With r2SCAN, we obtain for Sc4GeSe3 [#139] a calculated density of 4.94 g/cm³, a formation energy ΔEcp relative to the most competing phases of -3 meV/atom and an electronic density of states at the Fermi level N(EF) of 0.41 per eV per atom.
Calculations on magnesium scandium tungsten telluride (MgSc2WTe6) [#11] with r2SCAN+rVV10 yield a magnetic moment of 0.00 μ_B/atom.
Calculations on SiO2 [Cmc21] with r2SCAN+rVV10 yield a theoretical bandgap energy of 6.44 eV. In the lab, SiO2 (α-quartz, P3121) shows a band gap of 8.9 eV.
Calculations on Pt3RhO5 [P42/m] with r2SCAN yield a ΔEf of -0.60 eV/atom.
With r2SCAN, we obtain for Sr3Fe2O5F2 [I4/mmm] a largest atomic magnetic moment of 3.60 μ_B, a Js of 0.00 T and an E(lowest non-FM order) − E(FM) of -390 meV per magnetic atom.
Calculations on Zn2VO(AsO4)2 [#9] with r2SCAN+U+rVV10 yield a largest atomic magnetic moment of 0.71 μ_B, a Js of 0.00 T and an E(lowest non-FM order) − E(FM) of -2 meV per magnetic atom.
With PET-MAD, harmonic, on a structure that the potential relaxed and DFT didn't, we obtain for Li6O2(O2) [#164] a frequency of the softest zone-centre optic mode with a machine-learning interatomic potential (negative when imaginary) of -170 cm-1, a MLIP highest zone-center phonon frequency without the non-analytical correction of 933 cm-1, a phonon ω_min over cell-doubling q (ML potential, < 0 if imaginary) of -170 cm-1, a MLIP minimum phonon frequency ω_min (negative if imaginary, otherwise 0) of -170 cm-1 and a highest phonon frequency from a machine-learned interatomic potential of 943 cm-1.
With HSE06, we obtain for MoSeS (molybdenum sulfide selenide) [#164] a theoretical smallest direct gap of 1.99 eV and a theoretical band-gap energy (incl. SOC) of 1.29 eV. In the lab, MoSeS (P3m1) shows an optical gap of 1.78 eV (film, 1 layer, 0 K, photoluminescence of the neutral exciton).
Calculations on montroseite vanadium oxyhydroxide with r2SCAN+U yield a largest atomic magnetic moment of 1.53 μ_B, a Js of 0.66 T and an E(lowest non-FM order) − E(FM) of 3.7 meV per magnetic atom.
Calculations on KSr5Ru3Ta2O18 [#146] with r2SCAN yield a ΔEf of -2.47 eV/atom.
With r2SCAN, we obtain for gadolinium tantalum boride (GdTaB4) [#55] (remark: the magnetic order is undecided) a largest atomic magnetic moment of 6.97 μ_B, a Js of 1.22 T, an absolute spin polarisation at the Fermi level of 12 % and an E(lowest non-FM order) − E(FM) of 2 meV per magnetic atom.
With r2SCAN, we obtain for zinc gallium molybdenum oxide (ZnGaMoO4) [#95] a largest atomic magnetic moment of 1.13 μ_B, a Js of 0.00 T and an E(lowest non-FM order) − E(FM) of -249.2 meV per magnetic atom.
Calculations on the (321) surface of Hf9Zn7 [Pm-3m] with r2SCAN yield a surface energy of 1.98 J/m2.
With r2SCAN, we obtain for copper ruthenium oxide (Cu2Ru2O5) [#2] a ΔEf of -0.83 eV/atom.
With r2SCAN+rVV10, we obtain for magnesium zinc beryllium sulfide (MgZnBeS3) [#4] a theoretical smallest direct gap of 4.14 eV.
Calculations on ordered MnNiGe0.5Si0.5 [#26] with r2SCAN yield a magnetic moment of 1.05 μ_B/atom.
With r2SCAN+rVV10, we obtain for NiSi2S5 [Pnma] (no spin) an atomic volume of 20.5 Å³ per atom.
With r2SCAN+rVV10, we obtain for BPF6 [#8] an atomic volume of 15.0 Å³ per atom.
With r2SCAN+U, we obtain for the (0001) face of lutetium iron chromium oxide (LuFe2CrO6) [#146] a surface energy of 1.38 J/m2.
Calculations on francium rubidium scandium fluoride (Fr2RbScF6) [#225] with HSE06 yield a theoretical bandgap energy of 8.37 eV.
With r2SCAN+U, we obtain for cadmium manganese titanium oxide (CdMn3Ti2O8) [#17] a shear modulus μ of 52 GPa and an elastic modulus of 141 GPa.
With HSE06, we obtain for magnesium osmium oxide (MgOs2O6) [#34] a theoretical bandgap energy of 1.80 eV.
With r2SCANh, we obtain for Y3ThH6 [R-3m] a magnetic moment of 0.00 μ_B/atom.
Calculations on CoAl2Se4 [Pna21] with r2SCAN+rVV10 yield a calculated density of 4.32 g/cm³, a formation energy ΔEcp relative to the most competing phases of 9 meV/atom and an E_coh of 4.12 eV/atom.